Computed values

We ran r2SCANh on Bi2MoO6 (P21/c) and found that its lattice parameter a is 17.274 angstrom, its b-axis length is 22.524 angstrom, its unit-cell parameter c is 5.606 angstrom and its unit cell parameter beta is 90.60 °.
We ran r2SCAN+rVV10 on D024 HfPd3 (P63/mmc) and found that its lattice parameter a is 5.598 angstrom and its unit-cell parameter c is 9.190 angstrom. In the lab, it shows a = 5.595, c = 9.192 Å (DO24).
We ran revPBE+D3 on BaMn2Sb2 (I4/mmm) (remark: D3 may have made this false) and found that its lattice parameter a is 4.307 angstrom and its unit-cell parameter c is 14.008 angstrom. When BaMn2Sb2 (I4/mmm) is measured, a = 4.397, c = 14.33 Å (tetragonal ThCr2Si2-type, single crystal, 300 K, single-crystal XRD).
We ran HSE06 on C40 niobium disilicide (P6222) and found that its lattice parameter a is 4.794 angstrom and its unit-cell parameter c is 6.531 angstrom. In the lab, NbSi2 (P6222) shows a = 4.785, c = 6.576 Å (CrSi2 type (C40), X-ray diffraction).
We ran PBEsol on alpha-dysprosium(III) sulfide and found that its lattice parameter a is 7.182 angstrom, its b-axis length is 3.841 angstrom and its unit-cell parameter c is 14.965 angstrom. Measurements on Dy2S3 (Pnma) find a = 7.282, b = 3.878, c = 15.14 Å (295 K, powder X-ray diffraction, on the paper's own axes).
When B19 TiPt (Pmma) is calculated with MS2, the lattice parameter a is 4.586 angstrom, the b-axis length is 2.745 angstrom and the unit-cell parameter c is 4.828 angstrom. In the lab, it shows a = 4.59 Å (powder, X-ray diffraction, on the paper's own axes).
We ran HSEsol on NbAu2 (P6/mmm) and found that its lattice parameter a is 4.618 angstrom and its unit-cell parameter c is 2.703 angstrom. In experiments on NbAu2 (P6/mmm), a = 4.61, c = 2.72 Å (diffraction).
We ran r2SCAN+D3 on Sc2Al (P63/mmc) and found that its lattice parameter a is 4.861 angstrom and its unit-cell parameter c is 6.122 angstrom. As measured, it has a = 4.888, c = 6.166 Å (Ni2In type, powder, X-ray diffraction).
We ran rev-vdW-DF2 on TlBiS2 (R-3m) and found that its lattice parameter a is 4.125 angstrom and its unit-cell parameter c is 22.050 angstrom. In the lab, TlBiS2 (R-3m) shows a = 4.15 Å (rhombohedral, hexagonal axes).
When barium copper sulfur fluoride (P4/nmm) is calculated with vdW-DF3-opt2, the lattice parameter a is 4.082 angstrom and the unit-cell parameter c is 8.979 angstrom. Experimentally, BaCuSF (P4/nmm) has a = 4.123, c = 9.033 Å.
We ran PBE on cerium tritelluride (Cmcm) and found that its lattice parameter a is 4.417 angstrom, its b-axis length is 27.145 angstrom and its unit-cell parameter c is 4.429 angstrom. In experiments on CeTe3 (Cmcm), b = 26.02 Å (single crystal, X-ray diffraction, on the paper's own axes).
We ran r2SCAN+D4 on bismuth tellurochloride (P63mc) and found that its lattice parameter a is 4.268 angstrom and its unit-cell parameter c is 12.735 angstrom. In the lab, it shows a = 4.241 Å.
We ran revPBE+D3 on thallium(I) telluride (C2/c) and found that its lattice parameter a is 15.709 angstrom, its b-axis length is 8.955 angstrom, its unit-cell parameter c is 31.161 angstrom and its unit cell parameter beta is 100.78 °.
When argyrodite Ag8GeS6 is calculated with BEEF-vdW (remark: it relaxed far from the starting structure), the lattice parameter a is 15.510 angstrom, the b-axis length is 7.711 angstrom and the unit-cell parameter c is 10.847 angstrom. When it is measured, a = 15.147, b = 7.47, c = 10.585 Å (298 K, powder XRD, on the paper's own axes).
When Re3B (Cmcm) is calculated with revPBE, the lattice parameter a is 2.913 angstrom, the b-axis length is 9.421 angstrom and the unit-cell parameter c is 7.355 angstrom. As measured, it has a = 2.89, b = 9.313, c = 7.258 Å (diffraction, on the paper's own axes).
We ran revPBE+D3 on alpha-molybdenum disilicide (I4/mmm) and found that its lattice parameter a is 3.153 angstrom and its unit-cell parameter c is 7.748 angstrom. In experiments on MoSi2 (I4/mmm), a = 3.19, c = 7.83 Å (C11b).
We ran AM05 on rock-salt lanthanum antimonide and found that its lattice parameter a is 6.460 angstrom. In the lab, it shows a = 6.47 Å (rock-salt).
When thiospinel CuRh2S4 is calculated with LAK, the lattice parameter a is 9.980 angstrom. When it is measured, a = 9.72 Å (spinel).
When neodymium nitride (Fm-3m) is calculated with MS2, the lattice parameter a is 5.118 angstrom. In the lab, NdN (Fm-3m) shows a = 5.15 Å (NaCl type).
When cubic boron arsenide (F-43m) is calculated with BEEF-vdW, the lattice parameter a is 4.824 angstrom. Measurements on it find a = 4.777 Å.
When C-type yttrium oxide is calculated with r2SCAN, the lattice parameter a is 10.613 angstrom. As measured, it has a = 10.6 Å (bixbyite, phase in directionally solidified NiO-Y2O3 eutectic, X-ray diffraction).
We ran HSE06 on calomel (mercurous chloride) and found that its lattice parameter a is 4.751 angstrom and its unit-cell parameter c is 11.066 angstrom. In the lab, it shows a = 4.478, c = 10.91 Å (calomel, tetragonal).
We ran PBE+D3 on Na3Li(SO4)2·6H2O (R3c) and found that its lattice parameter a is 8.409 angstrom and its unit-cell parameter c is 30.143 angstrom. As measured, it has a = 8.44, c = 30.19 Å.
When gamma-copper(I) iodide (F-43m) is calculated with AM05, the lattice parameter a is 5.971 angstrom. Experimentally, it has a = 6.04 Å (zincblende (B3), 298 K).